Computed values

Cs10Cu9Br6Cl14 (Immm) | r2SCAN (remark: the magnetic order is undecided) | largest atomic moment 0.12 μB | magnetisation 0.01 T | size of the spin polarisation at Fermi level 96 % | lead of parallel spins over the best other order 7 meV per magnetic atom
CsWO2N (Pbcm) | r2SCAN | volume 21 Å³/atom
TiVO4 (Pc) | r2SCAN+U | largest atomic moment 0.75 μB | magnetisation 0.19 T | lead of parallel spins over the best other order 1 meV per magnetic atom
Na4CuNiS4 (I222) | r2SCAN | formation energy -0.9 eV/atom
CdPd2F6 (Pmn21) | r2SCAN | formation energy -1.7 eV/atom
Sc3C2Cl (C2/m) | r2SCAN+rVV10 | density 3.72 g/cm³ | energy above competing phases 69 meV/atom | cohesive energy 6.07 eV/atom
layered Li2MnO3 (C2/m), transition: Néel | r2SCAN+U fit to orders, Monte Carlo | Néel temperature by the fit to orders 23 K; vs measured: Néel temperature = 36.5 K (roughly, by magnetisation, on a single crystal)
NaFeSn2O6 (Pm) | r2SCAN+U | largest atomic moment 3.97 μB | magnetisation 0.00 T | lead of parallel spins over the best other order -78 meV per magnetic atom
CsCeCuTe3 (Cmcm) | PBE | formation energy -1.0 eV/atom
Sc2CuGa3 (I-42d) | r2SCAN | volume 19 Å³/atom
MnVMoO6 (P1) | r2SCAN | net magnetic moment 0.0 μB/atom
NaH2F3 (P-1) | r2SCAN+rVV10 | volume 10 Å³/atom
Na2GeO3 (C2/m) | r2SCAN | volume 10 Å³/atom; vs measured: Na2GeO3 (Cmc21): volume = 13.83 Å³/atom (diffraction)
BPO4 (Cc) | HSE06 | formation energy -2.4 eV/atom
SrGeOS2 (P212121) | r2SCAN | net magnetic moment 0.0 μB/atom
MoIrPtAl7 (I4mm) | r2SCAN | formation energy -0.6 eV/atom
antifluorite Be2C | the RPA on formation and cohesion (on PBE's orbitals) | formation energy by the RPA -0.36 eV per atom | cohesive energy by the RPA 4.81 eV per atom; vs measured: formation enthalpy = -117 kJ/mol (at 298 K, by solution calorimetry), cohesive energy = 5.12 eV per atom (cubic, atomization energy from thermochemical data at 298 K)
Rb3ScBr4Cl2 (C2/c) | PBE | volume 42 Å³/atom
Tl4WO5 (I-4) | r2SCAN | calculated least direct gap 2.84 eV
SmZnSi (P63/mmc) | PBEsol | energy to lift an f electron into the empty bands, in the Hubbard-I limit 5.2 eV
Eu2IF3 (P4/nmm) | r2SCAN+rVV10 (remark: the magnetic order is undecided) | net magnetic moment 2.3 μB/atom
Rb2CoI4 (P21/m) | r2SCAN | largest atomic moment 2.46 μB | magnetisation 0.00 T | lead of parallel spins over the best other order -2 meV per magnetic atom
double perovskite Ba2LuSbO6 | r2SCANh | formation energy -3.0 eV/atom
Fe6Co2C (I4/mmm) | r2SCAN | formation energy 0.0 eV/atom
MgBeO2 (I-42d) | r2SCAN | bulk modulus 164 GPa
BeBr2 (Pmc21) | HSE06+D3 | volume 24 Å³/atom; vs measured: BeBr2 (Ibam): volume = 26.77 Å³/atom (diffraction)
TiTa4C5 (I4/m) | r2SCAN+rVV10 | density 12.71 g/cm³ | energy above competing phases -19 meV/atom | cohesive energy 8.50 eV/atom | states at Fermi level 0.29 per eV per atom
CaYCdIn (F-43m) | r2SCAN | shear modulus 29 GPa | Young's modulus 73 GPa
AgC4N3 (R-3c) | r2SCAN | volume 14 Å³/atom
Li2Ba2WO6 (R-3m) | an optimally tuned hybrid (PBE-based, with a spin-orbit correction) | calculated excess of the least direct gap over the band gap, by the optimally tuned hybrid 0.09 eV
BeB2 (F-43m) | the RPA on formation and cohesion (on PBEsol's orbitals) | formation energy by the RPA -0.02 eV per atom | cohesive energy by the RPA 4.74 eV per atom; vs measured: BeB2 (phase not stated): formation enthalpy = -15.5 kcal/mol (298 K)
normal spinel Mg2TiO4 | r2SCAN | formation energy -3.2 eV/atom; vs measured: formation enthalpy = -2163.3 kJ/mol (298 K)